1. CCrS [Pmn21], +1.6% biaxial strain in the (001) plane: PBEsol lattice constant a 2.936 Å, lattice constant b 5.307 Å, lattice constant c 4.236 Å, density 4.835 g/cm³, mean distance to the nearest neighbour 1.803 Å, shortest distance from S to its first shell of neighbours 1.720 Å
2. InGa2N3 [P3m1], +3% biaxial strain in the (0001) plane: PET-OMAD-S+D3(BJ) (machine-learned potential) energy relative to the unstrained cell 21.69 meV/atom, mean in-plane stress, positive in tension 8.825 GPa
3. TiZn [P-6m2]: MACE-MPA-0 (machine-learned potential) volume 16.1 Å³ per atom
4. LiNbO3 (lithium niobate) [C2/m]: PBEsol formation energy -2.61 eV per atom [lab value: LiNbO3 (hexagonal, R3c): formation enthalpy = -1365.2 kJ/mol (298 K)]
5. ordered Al0.5Ga0.5As [P1]: GFN1-xTB (tight binding) volume 22.8 Å³ per atom
6. ordered Ge2.5Si0.5N4 [F-43m], +3% uniaxial strain along [111]: PBEsol lattice constant a 8.216 Å, density 6.032 g/cm³, mean distance to the nearest neighbour 1.897 Å, shortest distance from N to its first shell of neighbours 1.819 Å, longest distance from N to its first shell of neighbours 2.028 Å, mean transverse strain -0.359 %
7. BiS3Sb [R3m], at 8 GPa: PBEsol density of states within about 0.2 eV of the Fermi level 0.231 states/eV per atom
8. hcp ruthenium [P63/mmc], +2.25% biaxial strain in the (0001) plane, other dimensions held: rev-vdW-DF2 (remark: without LO-TO splitting) highest zone-center phonon frequency 246 cm⁻¹
9. AlB3P4 [P-6m2]: PBE calculated band gap 0.71 eV
10. Al2GaN3 [I-4m2]: PET-OMAD-S (machine-learned potential) shear modulus (Hill average) 109.1 GPa, Young's modulus (Hill average) 274.8 GPa, elastic constant C11 368.0 GPa, elastic constant C12 57.19 GPa, elastic constant C13 147.4 GPa, elastic constant C33 272.8 GPa
11. AlF3 (aluminum fluoride) [Pm-3m], -0.75% biaxial strain in the (111) plane: PBEsol volume 11.6 Å³ per atom [lab value: unstrained AlF3 (R-3c): volume = 10.92 Å³/atom (diffraction)]
12. AsCuLi2 [Fm-3m], on the lattice of Li2NaAs: PBE+D4 lowest optical phonon at the zone centre (negative if imaginary) -52.79 cm⁻¹